Computed values

[PET-MAD-S 1.6 (machine-learned potential)] tetragonal Al3 Ru2 (I4/mmm, tetragonal) (remark: without LO-TO splitting): top optical phonon = 409 cm⁻¹
[SevenNet-0+D3(BJ) (machine-learned potential)] monoclinic Be1 Cu1 Ga1 S3 (Cm, monoclinic) (remark: without LO-TO splitting): top optical phonon = 563 cm⁻¹
[GGA-PBEsol] Nb2MoPt (P4/mmm) (remark: without LO-TO splitting): top optical phonon = 237 cm⁻¹
[HSE12] cubic Laves phase TiCo₂ (remark: without LO-TO splitting): top optical phonon = 375 cm⁻¹
[SevenNet-l3i5 (machine-learned potential)] trigonal ordered Cs₀.₅Na₀.₅ZnSb (P3̄m1, trigonal) (remark: without LO-TO splitting): top optical phonon = 183 cm⁻¹
[GGA-PBEsol] orthorhombic B1 Co1 (Cmcm, orthorhombic), +3.38% [010]/[100] shear strain (remark: without LO-TO splitting): top optical phonon = 697 cm⁻¹
[HSE] tetragonal Fe2B (I4/mcm) (remark: without LO-TO splitting): top optical phonon = 574 cm⁻¹
[LDA] rhombohedral In2 S3 (R3̄c, rhombohedral) (remark: without LO-TO splitting): top optical phonon = 343 cm⁻¹ [experiment: In2 S3 (beta, I41/amd): highest zone-centre phonon = 368 cm⁻¹ (300 K, Raman)]
[r²SCAN] NbW2Mo9 (Immm), -0.75% biaxial strain in the (010) plane (remark: without LO-TO splitting): top optical phonon = 274 cm⁻¹
[r²SCAN+D3(BJ)] monoclinic Br6 Ca1 Th1 (C2/m, monoclinic) (remark: without LO-TO splitting): top optical phonon = 223 cm⁻¹
[r²SCAN] cubic Cs1 Li1 O4 Se1 (F4̄3m, cubic) (remark: without LO-TO splitting): top optical phonon = 911 cm⁻¹
[r²SCAN] monoclinic Hf3 N4 (C2/m, monoclinic), biaxial ε∥ = -2.25%, (001) plane (remark: without LO-TO splitting): top optical phonon = 781 cm⁻¹
[GGA-PBEsol] CuAlTe2 (I-42d), -3% biaxial strain in the (100) plane (remark: without LO-TO splitting): top optical phonon = 325 cm⁻¹
[PET-OMat-S (machine-learned potential)] cubic Co1 Fe7 (Fm3̄m, cubic) (remark: without LO-TO splitting): top optical phonon = 256 cm⁻¹
[r²SCAN] Ni4CdSb (C2/m) (remark: without LO-TO splitting): top optical phonon = 227 cm⁻¹
[HSE] tetragonal Hf1 Pd2 Sr1 (P4/mmm, tetragonal) (remark: without LO-TO splitting): top optical phonon = 161 cm⁻¹
[r²SCAN] monoclinic Al1 In2 P3 (Cm, monoclinic) (remark: without LO-TO splitting): top optical phonon = 403 cm⁻¹
[GGA-PBEsol] Ag5Cu3 (P4/mmm), +1.5% uniaxial strain along [110] (remark: without LO-TO splitting): top optical phonon = 232 cm⁻¹
[PET-OMat-S+D3(BJ) (machine-learned potential)] monoclinic Ag1 Al1 Pb1 Te3 (Cm, monoclinic) (remark: without LO-TO splitting): top optical phonon = 322 cm⁻¹
[GGA-PBEsol] trigonal Ag2 Pt3 (P3̄m1, trigonal) (remark: without LO-TO splitting): top optical phonon = 185 cm⁻¹
[EAM (force field)] cubic Al1 Cu1 Ni1 Ti1 (F4̄3m, cubic) (remark: without LO-TO splitting): top optical phonon = 252 cm⁻¹
[MACE-MPA-0 (machine-learned potential)] monoclinic Ag2 O7 P2 (C2/m, monoclinic), +1.12% [001]/[010] shear strain (remark: without LO-TO splitting): top optical phonon = 987 cm⁻¹
[LDA] InYAuAg (F-43m) (remark: without LO-TO splitting): top optical phonon = 166 cm⁻¹
[PET-OMAD-S (machine-learned potential)] SrMg2SbBi (P3m1) (remark: without LO-TO splitting): top optical phonon = 227 cm⁻¹